[DFT (r2SCAN)] Ho3P2Se (space group P-3m1): theoretical density = 7.76 g cm⁻³, energy relative to competing phases = -13 meV per atom, total DOS at the Fermi energy = 0.20 per eV per atom
[PET-MAD, on structures that it relaxed and DFT didn't] Ti3V3Ge5 (space group C2/m), (010) surface (remark: on (010), O next to Ti and V, H to Ge and Ti): ΔE‡(H2O* dissociation, MLIP//MLIP) = 0.73 eV, ETS for H2O dissociation (relaxed and evaluated with an ML potential) = -0.317 eV
[DFT (r2SCAN)] Pt-Sn compound Pt2Sn3 (space group P63/mmc): theoretical density = 11.46 g cm⁻³, energy relative to competing phases = -6 meV per atom, cohesive energy per atom = 4.71 eV per atom, total DOS at the Fermi energy = 0.30 per eV per atom
[r²SCAN+rVV10] In2BiTe (indium bismuth telluride) (space group I41/amd): E_f = -0.21 eV per atom
[DFT (r2SCAN)] sodium yttrium sulfate (NaY(SO4)2) (space group I-4): net spin moment = 0.00 μB per atom
[DFT (r2SCAN)] KRuP (space group P4/nmm): shear modulus G = 14 GPa, Young's modulus of elasticity = 33 GPa
[DFT (r2SCAN)] HfGe (hafnium germanide) (space group Pnma): volume = 18.1 A^3/atom
[DFT (r2SCAN)] Zr-Ni-In compound Zr2Ni2In (space group P4/mbm): shear modulus G = 65 GPa, Young's modulus of elasticity = 168 GPa
[DFT (r2SCAN)] orthorhombic palladium monogermanide(0 1 1) surface: work function = 4.67 eV
[DFT (r2SCAN)] Ca4MnO6 (space group R-3c): volume = 12.2 A^3/atom
[r²SCAN+rVV10] BGGSe (BaGa2GeSe6) (space group P1), neutral gallium vacancy defect: net magnetic moment of the vacancy supercell relative to the pristine supercell = 1 μB
[hybrid DFT (HSE06)] SmSI-type hafnium nitride chloride: computed Eg = 3.20 eV; vs experimental value: band gap = 3.5 eV (β, indirect, approximate)
[DFT (r2SCAN)] Hf3Ru3GeSb2(10-11) surface (space group P-62m): surface formation energy = 1.35 J m-2
[DFT (r2SCAN)] monoclinic palladium diselenide(3 1 -1) surface: surface formation energy = 0.61 J m-2
[DFT (r2SCAN)] TiSn2O6 (titanium tin oxide) (space group P-421m): bulk modulus B = 212 GPa
[DFT (r2SCAN)] Pr-Mg-Cu compound PrMg2Cu9 (space group P63/mmc): volume = 14.6 A^3/atom
[r²SCAN+rVV10] Rb2AgHg2Cl8 (rubidium silver mercury chloride) (space group C2/m): net spin moment = 0.00 μB per atom
[DFT (r2SCAN)] Y-Cu-Al compound Y3Cu2Al7 (space group R-3m), (11-20) face: surface formation energy = 1.47 J m-2
[DFT (r2SCAN)] Zr3GeN2 (space group P63/mmc): shear modulus G = 102 GPa, Young's modulus of elasticity = 260 GPa
[DFT (r2SCAN)] Ni3P2 (nickel phosphide) (space group C2/m): net spin moment = 0.00 μB per atom
[DFT (r2SCAN)] Fe5Ga3Ge2 (iron gallium germanide) (space group C2/m): shear modulus G = 46 GPa, Young's modulus of elasticity = 122 GPa
[hybrid DFT (HSE06)] Na2BaSi4 (sodium barium silicide) (space group Ima2): computed minimum direct band gap = 1.69 eV, computed Eg^SOC = 1.56 eV
[r²SCAN+rVV10] Ag2PbHgTe3S(0 0 1) surface (space group Cm): surface formation energy = 0.34 J m-2
[r²SCAN+rVV10] monoclinic Cu2SiS3: volume = 17.2 A^3/atom
[r²SCAN+U] Mn16SbO31 (space group Cm) (remark: the magnetic order is undecided): net spin moment = 1.10 μB per atom
[DFT (r2SCAN)] In24SbAs7O56 (space group C2): theoretical density = 7.07 g cm⁻³, energy relative to competing phases = 27 meV per atom, cohesive energy per atom = 4.39 eV per atom
[DFT (r2SCAN)] Ti2Si (titanium silicide) (space group P-62m), (20-21) face: surface formation energy = 2.29 J m-2
[the study of a defect (r²SCAN+rVV10, against HSE06's band edges)] CdGaSbTe (space group R3m), interstitial copper: defect formation enthalpy at mid-gap EF under the growth conditions most favourable to the defect = 0.99 eV, formation energy of the interstitial with the Fermi level at midgap, referenced to the pure element = 0.99 eV
[DFT (r2SCAN)] Zr4GaC2 (zirconium gallium carbide) (space group Cmcm): bulk modulus B = 159 GPa
[DFT (r2SCAN)] LaPd3Se4 (space group Pm-3n), (110) surface: surface formation energy = 0.68 J m-2
[DFT (r2SCAN)] TiVO3 (titanium vanadium oxide) (space group R-3): shear modulus G = 90 GPa, Young's modulus of elasticity = 236 GPa
[optB86b-vdW] tetradymite (Bi2Te2S): computed minimum direct band gap = 0.24 eV; vs experimental value: band gap = 0.22 eV (polycrystal, from the Seebeck coefficient against temperature)